According to rVV10, Al3As2Ga3P4 (space group No. 8) has a computed maximum gap around the Fermi energy of 1.305 eV and a computed energy separation between the highest filled and lowest empty states of 1.305 eV.
At the DD-RSH-CAM level, Pd substituting for Nb in fergusonite YNbO4 (space group C2/c) (1 in 8) (remark: doubtful) shows a computed maximum gap around the Fermi energy of 2.615 eV. Experiment gives undoped YNbO4 (monoclinic fergusonite, C2/c) a band gap of 4.56 eV (powder, 300 K, diffuse reflectance).
At the HSE level, a W atom occupying a Mg lattice site (W(Mg)) in orthorhombic GeMgN2 (substituted fraction x = 1/8) shows a computed maximum gap around the Fermi energy of 2.622 eV, a computed energy separation between the highest filled and lowest empty states of 0.557 eV and a cell spin magnetic moment of 2 μ_B. Experiment gives GeMgN2 (Pna21) a band gap of 4.28 eV (film, optical transmittance).
At the HSE level, an Au atom occupying a Cu lattice site (Au(Cu)) in copper lead fluoride (CuPbF6) (space group No. 2) (substituted fraction x = 1/4) (remark: doubtful) shows a computed maximum gap around the Fermi energy of 2.142 eV, a computed energy separation between the highest filled and lowest empty states of 2.142 eV and a largest single-site spin moment (m_max) of 0.842 μ_B.
At the HSE level, a Rb atom occupying a Ba lattice site (Rb(Ba)) in Ba2O7Si2Zn (space group No. 15) (12.5% Rb-doped) shows a computed maximum gap around the Fermi energy of 4.659 eV, a computed energy separation between the highest filled and lowest empty states of 1.120 eV, a cell spin magnetic moment of 1 μ_B and a largest single-site spin moment (m_max) of 0.483 μ_B.
At the GGA-PBEsol level, a S atom occupying a Sb lattice site (S(Sb)) in potassium calcium cadmium antimonide (K2CaCdSb2) (space group No. 115) (substituted fraction x = 1/8) shows a computed maximum gap around the Fermi energy of 0.507 eV and a computed energy separation between the highest filled and lowest empty states of 0.000 eV.
At the r²SCAN level, a Bi atom occupying a S lattice site (Bi(S)) in CdMgSSe (space group No. 26) (substituted fraction x = 1/8) shows a computed maximum gap around the Fermi energy of 0.637 eV and a computed energy separation between the highest filled and lowest empty states of 0.600 eV.
According to DD-r²SCANH, a neutral S interstitial in Zn6S5Se (space group P1) (36-atom cell) has a computed maximum gap around the Fermi energy of 3.030 eV and a computed energy separation between the highest filled and lowest empty states of 3.030 eV.
At the HSE level, C substituting for Ni in Ni2SiO4 (space group Fd-3m) (1 in 16) shows a computed maximum gap around the Fermi energy of 3.634 eV, a computed energy separation between the highest filled and lowest empty states of 3.634 eV, a cell spin magnetic moment of 30 μ_B and a largest single-site spin moment (m_max) of 1.746 μ_B.
At the r²SCAN level, a neutral O vacancy (next to 2 In and 1 W) in InGaWO6 (space group P-421m) (36-atom cell) shows a computed maximum gap around the Fermi energy of 1.331 eV and a computed energy separation between the highest filled and lowest empty states of 1.331 eV.
According to HSE, a Sb atom occupying a Te lattice site (Sb(Te)) (next to 1 Ag, 1 Cu and 2 In) in silver copper indium telluride (Ag3CuIn4Te8) (space group No. 81) (substituted fraction x = 1/16) has a computed maximum gap around the Fermi energy of 0.688 eV and a computed energy separation between the highest filled and lowest empty states of 0.000 eV.
At the rVV10 level, an As atom occupying a Se lattice site (As(Se)) (site 2 of 3) in a sheet of I2PdSe6 (substituted fraction x = 1/24) (remark: doubtful) shows a computed maximum gap around the Fermi energy of 0.454 eV.
At the HSE level, In substituting for Mg (site 2 of 2) in Mg2SnSiAs4 (space group I-4) (1 in 10) shows a computed maximum gap around the Fermi energy of 1.595 eV and a computed energy separation between the highest filled and lowest empty states of 0.000 eV.
According to r²SCAN, a Ga atom occupying a Sn lattice site (Ga(Sn)) in cesium rubidium tin iodide (CsRbSnI6) (space group No. 216) (substituted fraction x = 1/4) (remark: doubtful: the result may have an error that comes from the set-up or the analysis) has a computed maximum gap around the Fermi energy of 0.524 eV.
At the HSE level, a Ni atom occupying a Pb lattice site (Ni(Pb)) in rock-salt PbSe (substituted fraction x = 1/16) shows a computed maximum gap around the Fermi energy of 0.849 eV, a computed energy separation between the highest filled and lowest empty states of 0.849 eV, a cell spin magnetic moment of 2 μ_B and a largest single-site spin moment (m_max) of 1.569 μ_B. In experiments on undoped PbSe (cubic, Fm-3m), the band gap is 0.27 eV (300 K).
At the evGW0@r²SCAN level, HfS3 (space group P21/m) shows a computed maximum gap around the Fermi energy of 2.352 eV and a computed energy separation between the highest filled and lowest empty states of 2.352 eV. Experimentally, it has an optical gap of 2.8 eV (ZrSe3 type, optical absorption).
At the TASK level, a Sn atom occupying an In lattice site (Sn(In)) in indium gallium aluminum oxide (InGaAl2O6) (space group No. 148) (substituted fraction x = 1/4) shows a computed maximum gap around the Fermi energy of 4.433 eV and a computed energy separation between the highest filled and lowest empty states of 0.000 eV.
According to HSE, Al3As3GaP (space group No. 38) has a computed maximum gap around the Fermi energy of 2.051 eV and a computed energy separation between the highest filled and lowest empty states of 2.051 eV.
According to r²SCAN, HgLi2Se4Si (space group No. 121) has a computed maximum gap around the Fermi energy of 1.599 eV and a computed energy separation between the highest filled and lowest empty states of 1.599 eV.
According to r²SCAN+D4, a neutral K vacancy in RbKAgP (space group P21/m) (32-atom cell) has a computed maximum gap around the Fermi energy of 1.407 eV and a computed energy separation between the highest filled and lowest empty states of 0.000 eV.
According to SCAN0, the neutral Se self-interstitial (Se(i)) in ordered Cd0.6Hg0.4Se (space group No. 8) (supercell of 30 atoms) (remark: doubtful) has a computed maximum gap around the Fermi energy of 1.276 eV and a computed energy separation between the highest filled and lowest empty states of 1.276 eV.
According to HISS, thallium mercury gallium fluoride (TlHgGaF6) (space group No. 149) has a computed maximum gap around the Fermi energy of 4.868 eV, a computed energy separation between the highest filled and lowest empty states of 4.868 eV, a G_VRH of 9.64 GPa, an E_Hill of 26.29 GPa, an elastic modulus C11 of 69.55 GPa and an elastic modulus C12 of 51.73 GPa.
According to GGA-PBEsol, cesium rhodium oxide (Cs4RhO4) (space group No. 87) (remark: not the ground state) has a computed maximum gap around the Fermi energy of 0.253 eV and a computed energy separation between the highest filled and lowest empty states of 0.253 eV.
According to rMGGAC, Cd6S5Se (space group No. 146) has a computed maximum gap around the Fermi energy of 2.168 eV and a computed energy separation between the highest filled and lowest empty states of 2.168 eV.
At the CAM-B3LYP level, a neutral Fr interstitial in Fr4AuCl3 (space group Cmmm) (32-atom cell) shows a computed maximum gap around the Fermi energy of 3.707 eV and a largest single-site spin moment (m_max) of 0.024 μ_B.
At the HSE level, ZrSe3 (space group P21/m) shows a computed maximum gap around the Fermi energy of 1.083 eV and a computed energy separation between the highest filled and lowest empty states of 1.083 eV. Measurements on it find an optical gap of 1.25 eV (ZrSe3 type).
According to rVV10, Pt substituting for Au (next to 2 Br) in Au4FBr3 (space group Cmm2) (1 in 16) has a computed maximum gap around the Fermi energy of 0.490 eV and a computed energy separation between the highest filled and lowest empty states of 0.000 eV.
At the HSE level, a P atom occupying a Te lattice site (P(Te)) (next to 1 Cd and 3 Zn) in CdSeTeZn (space group No. 6) (substituted fraction x = 1/8) shows a computed maximum gap around the Fermi energy of 1.541 eV and a computed energy separation between the highest filled and lowest empty states of 0.000 eV.
According to sX-LDA, a Cd atom occupying a Mg lattice site (Cd(Mg)) in pyrite-type MgO2 (substituted fraction x = 1/16) has a computed maximum gap around the Fermi energy of 5.874 eV and a computed energy separation between the highest filled and lowest empty states of 5.874 eV. As measured, MgO2 (Pa-3) has an optical gap of 4.41 eV (nanostructure, UV-Vis absorption).
At the DSH level, ordered BaSe0.25Te0.75 (space group No. 65) shows a computed maximum gap around the Fermi energy of 2.955 eV and a computed energy separation between the highest filled and lowest empty states of 2.955 eV.
According to BEEF-vdW, Fe substituting for Ta in M-type LuTaO4 (space group C2/c) (1 in 4) (remark: doubtful) has a computed maximum gap around the Fermi energy of 1.462 eV.
At the r²SCAN+D3(BJ)-ATM level, Sb substituting for Te (next to 1 Ba, 2 Ca and 3 Sr) in BaSr2CaTe4 (space group P2/m) (1 in 16) shows a computed maximum gap around the Fermi energy of 1.268 eV and a computed energy separation between the highest filled and lowest empty states of 0.276 eV.